Computed values

compound & symmetry & system & theory & remark & top optical phonon [cm⁻¹] & observed \\
\hline
Ag$_{2}$Na & Fd$\bar{3}$m, cubic & - & SevenNet-l3i5 (machine-learned potential) & without LO-TO splitting & 183 & - \\
wurtzite SiGe & P63mc & -2.4% biaxial strain in the (0001) plane, other dimensions held & GFN1-xTB (tight binding) & without LO-TO splitting & 366 & Si0.5Ge0.5 (diamond-type random alloy, Fd-3m): highest zone-centre phonon = 490 cm⁻¹ (film, 300 K, Raman scattering) \\